DFT results

formula & space group & theory & V/N [Å³ per atom] & experimental value \\
\hline
Ti3GaC & P2/m & r2SCAN meta-GGA & 14.4 & - \\
YHf2Fe9 & R-3m & r2SCAN meta-GGA & 14.5 & - \\
orthorhombic Zr$_{11}$VO$_{24}$ & Pmm2 & r2SCAN+U & 11.2 & - \\
orthorhombic Mg$_2$IrZn & Cmcm & r2SCAN meta-GGA & 16.5 & - \\
TiPd3 & P63/mmc & r2SCAN meta-GGA & 14.8 & TiPd3 (Pm-3m): volume 13.94 Å³/atom (diffraction) \\
monoclinic C$_{16}$H$_{18}$ & C2/c & r2SCAN+rVV10 & 7.9 & volume 8.36 Å³/atom (123 K, diffraction) \\
trigonal Ba$_6$NiAg & P$\bar{3}$1c & r2SCAN meta-GGA & 52.2 & - \\
Cs2RuCl6 & Fm-3m & r2SCAN+rVV10 & 28.8 & - \\
rhombohedral SrIn$_2$As$_2$O$_7$ & R32 & r2SCAN meta-GGA & 18.8 & - \\
monoclinic SrYbF$_5$ & C2/c & r2SCAN meta-GGA & 13.3 & - \\
orthorhombic MgScZr$_2$N$_4$ & Imma & r2SCAN meta-GGA & 11.6 & - \\
monoclinic Ra$_2$Ag$_5$AmS$_6$ & C2/m & r2SCAN meta-GGA & 24.2 & - \\
rhombohedral CrRh$_2$Pd & R$\bar{3}$m & r2SCAN meta-GGA & 13.9 & - \\
monoclinic TaPt$_3$ & P2$_1$/m & r2SCAN meta-GGA & 15.6 & volume 15.35 Å³/atom (diffraction) \\
Pt5In2S6 & P21/c & r2SCAN meta-GGA & 20.7 & - \\
orthorhombic CePtH$_5$ & Imm2 & r2SCAN meta-GGA & 10.3 & - \\